crystal; space group; functional; result; lab value
rhombohedral Co7Pt6; R-3m, no. 166; r²SCAN; formation energy -0.10 eV per atom; -
Mg3AsN; I4/mcm; HSE; mean atomic volume 14.9 Å^3/atom; -
orthorhombic Mn2CoSn3; Cmmm, no. 65; r2SCAN, with independent particles; "optical constant k of the film at 365 nm 2.17; optical constant n of the film at a wavelength of 365 nm 2.30"; -
monoclinic Pt6B; C2/c, no. 15; r²SCAN; calculated bandgap 0.00 eV; -
luzonite-type In0.25Ga0.75P; P-43m, no. 215; r2SCANh; "calculated minimum direct band gap 2.14 eV; calculated fundamental gap including spin–orbit effects 2.10 eV; density 4.34 g/cm3; energy above the convex hull of competing phases 26 meV/atom"; -
monoclinic Bi3InTa4O16; P2, no. 3; Meep, on r2SCAN with the gap of HSE06; efficiency of one zone of a flat lens at a wavelength of 365 nm 80.2 %; -
cubic TiTa3; Fm-3m, no. 225; r²SCAN; mean atomic volume 17.9 Å^3/atom; -
orthorhombic SrCd2In; Amm2, no. 38; r²SCAN; "modulus of rigidity 24 GPa; E 61 GPa"; -
triclinic Ca10AlTi8NbSi10O50; P-1, no. 2; r2SCAN+rVV10; formation energy -3.36 eV per atom; -
orthorhombic AgGaTeSe; I2_12_12_1, no. 24; r²SCAN; "r2SCAN phonon thermal conductivity in the a direction at room temperature from Boltzmann transport theory 0.69 W/mK; lattice thermal cond. κ_latt ∥ b (T = 300 K, r2SCAN, Boltzmann eq.) 0.76 W/mK; lattice contribution to the c-axis thermal conductivity at room temperature from Boltzmann transport theory at the r2SCAN level 0.67 W/mK; mean free path above which phonons carry half of the heat at room temperature (Boltzmann transport, r²SCAN) 9.9 nm; lattice contribution to the thermal conductivity at room temperature (directional average, single isotope per element, r2SCAN + BTE) 0.71 W/mK; proportion of heat-carrying phonon scattering due to four-phonon interactions in an r2SCAN BTE calculation at room temperature 31.0 %"; -
monoclinic Cd2Sn2AsP3; C2, no. 5; derived from AMSET without the carriers' screening of phonons (r2SCAN's bands fitted to HSE06's, with spin-orbit coupling), and from the phonons' Boltzmann equation (r2SCAN+rVV10); peak p-type ZT at room temperature with the calculated lattice thermal conductivity 0.0393; -
orthorhombic gadolinium aluminate; -; HSE; calculated minimum direct band gap 6.83 eV; optical gap = 7.08 eV (host exciton energy)